DFT results

Q: What does PET-OMAD-S (machine-learned potential) give for ZrNb2WN4 (P3m1) (remark: without LO-TO splitting)?
A: The highest zone-center phonon frequency is 648 cm-1.

Task: estimate the HSE06 hybrid DFT result for a (110)-oriented slab of palladium telluride Pd3Te (thickness ≈ 14 Å, Pt substituted for the outermost Pd).
Answer: calculated band gap 0.00 eV

Task: estimate the TASK result for a neutral interstitial B atom (B(i)) in monoclinic Ca-Fe-Al compound CaFe4Al8 (#12) (supercell of 26 atoms).
Answer: density of states within about 0.4 eV of the Fermi level 0.426 states/eV per atom, spin polarisation near the Fermi level -42.82 %, net spin moment of the cell 15.34 μB and largest spin moment on one atom 2.273 μB

Task: estimate the DFT (PBEsol) result for a neutral Ru vacancy (V(Ru)) in hexagonal barium ruthenium nitride Ba3RuN3 (#176) (supercell of 28 atoms).
Answer: density of states within about 0.4 eV of the Fermi level 0.690 states/eV per atom

Q: What does r2SCAN meta-GGA give for tetragonal strontium cadmium germanide SrCd2Ge2 (#139)?
A: The density of states within about 0.2 eV of the Fermi level is 0.371 states/eV per atom.

Task: estimate the HSE06 hybrid DFT result for Li at the Ag position (Li(Ag)) in tetragonal Pt-Ag-Sn compound Pt6AgSn (#123) (substitution level 1/4).
Answer: density of states within about 0.4 eV of the Fermi level 0.637 states/eV per atom

Q: What does vdW-DF2 give for a neutral P vacancy (V(P)) (site 7 of 8) in trigonal ordered Ta0.5Nb0.5MoP2 (#156) (vs. pure elements, 48 atoms/cell) (remark: doubtful: it includes the strain energy of another functional's geometry)?
A: The formation energy is 2.39 eV.

Q: What does AM05 give for Na at the Nb position (Na(Nb)) in fergusonite yttrium niobate (substitution level 1/4) (remark: doubtful)?
A: The calculated widest gap near the Fermi level is 2.755 eV.
When undoped YNbO4 (monoclinic fergusonite, C2/c) is measured, the band gap is 4.56 eV (powder, 300 K, diffuse reflectance).

Task: estimate the DFT (PBEsol) result for orthorhombic platinum silicide.
Answer: density of states within about 0.2 eV of the Fermi level 0.223 states/eV per atom

Task: estimate the DFT (PBEsol) result for a neutral Rh vacancy in TiRh4Al3 (P4/mmm) (32-atom cell).
Answer: density of states within about 0.4 eV of the Fermi level 0.424 states/eV per atom

Q: What does DFT-LDA give for a neutral native Al interstitial (Al(i)) in monoclinic Al3Ga3N5P (#8) (vs. pure elements, 36 atoms/cell) (remark: doubtful: it includes the strain energy of another functional's geometry)?
A: The formation energy is 3.77 eV.

Q: What does SG4 give for the (100) surface of UBC (Cmcm) (9.0 Å film)?
A: The calculated band gap is 0.00 eV.

Task: estimate the MVS result for monoclinic Au-Ag-Sn compound Au3Ag4Sn2 (#12).
Answer: density of states within about 0.2 eV of the Fermi level 0.305 states/eV per atom

Q: What does rVV10 give for P at the Se position (P(Se)) (site 2 of 5) in trigonal ordered HfS0.6SeTe0.4 (#156) (substitution level 1/15)?
A: The density of states within about 0.4 eV of the Fermi level is 0.196 states/eV per atom.

Task: estimate the N12 result for Bi at the Cu position (Bi(Cu)) in tetragonal Cu2ZnSnSe4 (CZTSe) (#121) (substitution level 1/10) (remark: doubtful).
Answer: substitution energy 1.63 eV

Q: What does PET-MAD-S 1.6 (machine-learned potential) give for PtCu8 (I4/mmm)?
A: The shear modulus (Hill average) is 55.69 GPa, the Young's modulus (Hill average) is 148.1 GPa, the elastic constant C11 is 240.8 GPa, the elastic constant C12 is 75.02 GPa, the elastic constant C13 is 120.5 GPa and the elastic constant C33 is 189.1 GPa.

Q: What does HSE06 hybrid DFT give for Cs substituting for K (site 2 of 2) in K2NaSbCl6 (R3) (1 in 8) (remark: doubtful: it includes the strain energy of another functional's geometry)?
A: The substitution energy is -0.14 eV.

Task: estimate the r2SCAN meta-GGA result for tetragonal copper phosphide Cu8P(100) surface (#139) (slab thickness = 3.8 Å).
Answer: density of states within about 0.2 eV of the Fermi level 0.419 states/eV per atom

Q: What does vdW-DF2 give for tetragonal potassium lithium fluoride KLi2F3 (#139) (remark: doubtful: it includes the strain energy of another functional's geometry)?
A: The formation energy is -3.19 eV/atom.

Task: estimate the r2SCAN+D3(BJ) result for a freestanding sheet of monoclinic BiHO6Se2 (#9) (number of layers: 3).
Answer: hole mass (harmonic mean over directions) 2.026 m_e

Task: estimate the TM result for a neutral Te vacancy (V(Te)) (next to 6 Pb) in tetragonal Pb3Se2SnTe2 (#99) (supercell of 32 atoms).
Answer: calculated gap between filled and empty levels 0.000 eV

Q: What does HSE06 hybrid DFT give for the (11-20) surface of Li2BaSrSb2 (P-3m1) (12.1 Å film)?
A: The mean distance to the nearest neighbour is 2.966 Å, the distance between the film's outermost nuclei is 10.03 Å and the shortest distance between two atoms is 2.704 Å.

Q: What does r2SCAN meta-GGA give for zircon (ZrSiO4)?
A: The formation energy is -3.47 eV/atom.
As measured, it has a formation enthalpy of -2033.4 kJ/mol (zircon).

Q: What does HSE06 hybrid DFT give for triclinic Ag4I4STe11 (#1) (short dopant–dopant distance)?
A: The lattice constant a is 10.39 Å, the lattice constant b is 10.14 Å, the lattice constant c is 16.23 Å and the shortest distance between the two S atoms is 2.057 Å.

Task: estimate the r2SCAN meta-GGA result for a neutral Hf-on-Sc antisite in YScHf2P4 (P2/m) (32-atom cell).
Answer: mean outward shift of the defect site's first shell of neighbours -0.019 Å and largest shift of a host atom 0.032 Å

Task: estimate the r2SCAN-L result for tetragonal molybdenum aluminum antimonide MoAlSb (#107).
Answer: calculated band gap 0.00 eV

Task: estimate the optB88-vdW result for Bi at the Si position (Bi(Si)) in cubic Se8SiTa4 (#216) (substitution level 1/4).
Answer: density of states within about 0.4 eV of the Fermi level 0.553 states/eV per atom

Q: What does DD-r2SCANH give for Nb at the Hf position (Nb(Hf)) (site 1 of 2) in trigonal ordered Hf0.8Zr0.2S2 (#164) (substitution level 1/12)?
A: The calculated gap between filled and empty levels is 0.000 eV.

Q: What does r2SCAN meta-GGA give for orthorhombic As2Ga3P (#21)?
A: The lattice constant a is 5.593 Å, the lattice constant b is 16.78 Å and the lattice constant c is 5.595 Å.

Task: estimate the DFT (PBEsol) result for monoclinic Cd4SSe3Te2Zn2 (#8).
Answer: density 5.545 g/cm³, mean distance to the nearest neighbour 2.565 Å, lattice constant a 22.39 Å, lattice constant b 4.252 Å, lattice constant c 7.357 Å and β of the conventional cell 109.1 °

Task: estimate the DFT (PBEsol) result for orthorhombic ordered CaAg2Sn1.5Ge0.5 (#38).
Answer: formation energy -0.33 eV/atom

Task: estimate the HSE06 hybrid DFT result for tetragonal La3N3Ni2P2(100) surface (#139) (slab thickness = 3.8 Å).
Answer: calculated band gap 0.00 eV